{"formula": "HfPtS4", "sg": "P2/m", "case": "+2.4% biaxial strain in the (100) plane", "xc": "PET-OMat-S+D3(BJ) (machine-learned potential)", "ΔE vs. the undeformed cell [meV/atom]": 9.832, "mean biaxial stress (tension positive) [GPa]": 3.164}
{"formula": "PbTiSr2O6", "sg": "No. 225", "xc": "r2SCAN", "electron effective mass [m0]": 0.37}
{"formula": "Y2InGaO6", "sg": "P-6m2", "case": "at 6 GPa", "xc": "revPBE", "atomic volume [Å^3/atom]": 13.4}
{"formula": "Ge2Si", "sg": "No. 119", "case": "(001) biaxial strain, ε = +1%", "xc": "GFN1-xTB (tight binding)", "remark": "without LO-TO splitting", "highest Γ-point phonon frequency [cm^-1]": 319}
{"formula": "Al5CuMoW", "sg": "No. 123", "xc": "EAM (force field)", "atomic volume [Å^3/atom]": 16.2}
{"formula": "In3P2Sb", "sg": "No. 44", "xc": "MACE-MPA-0 (machine-learned potential)", "lowest optical phonon frequency at Γ (imaginary shown as negative) [cm^-1]": 52.99}
{"formula": "VTaO5", "sg": "No. 6", "xc": "PBE", "atomic volume [Å^3/atom]": 12.9, "experiment": "VTaO5 (Pnma): volume 16.19 Å³/atom (diffraction)"}
{"formula": "SnGeSiCO8", "sg": "No. 44", "xc": "r2SCAN", "formation energy [eV/atom]": -1.67}
{"formula": "Cu2O", "sg": "Pn-3m", "case": "+2.4% biaxial strain in the (001) plane", "xc": "PBEsol", "harmonic mean of the directional hole effective masses [m0]": 0.445, "ΔE vs. the undeformed cell [meV/atom]": 1.666, "mean biaxial stress (tension positive) [GPa]": 0.979, "experiment": "unstrained Cu2O (cuprite, Pn-3m): hole mass 0.58 m_e"}
{"formula": "Si6CGe5", "sg": "No. 156", "case": "pressure: 2 GPa", "xc": "MACE-MPA-0 (machine-learned potential)", "atomic volume [Å^3/atom]": 19.5}
{"formula": "MoNbSSe3", "sg": "No. 156", "xc": "LDA", "remark": "doubtful: it includes the strain energy of another functional's geometry", "formation energy [eV/atom]": -0.88}
{"formula": "ordered Sn0.75Si0.25SSe", "sg": "No. 164", "xc": "rev-vdW-DF2", "formation energy [eV/atom]": -0.38}
{"formula": "Al8Cu3Pt2Co3", "sg": "No. 25", "xc": "SevenNet-0 (machine-learned potential)", "remark": "without LO-TO splitting", "highest Γ-point phonon frequency [cm^-1]": 356}
{"formula": "MoTaN2", "sg": "No. 187", "xc": "MACE-MPA-0 (machine-learned potential)", "formation energy [eV/atom]": -0.70}
{"formula": "TiSi2O6", "sg": "No. 21", "case": "-2.4% axial strain in the [010] direction", "xc": "rigid-ion Morse (force field)", "ΔE vs. the undeformed cell [meV/atom]": 2.468, "uniaxial stress (tension positive) [GPa]": -2.058}
{"formula": "BiLaNaI", "sg": "No. 123", "xc": "PET-OMat-S (machine-learned potential)", "remark": "without LO-TO splitting", "highest Γ-point phonon frequency [cm^-1]": 118}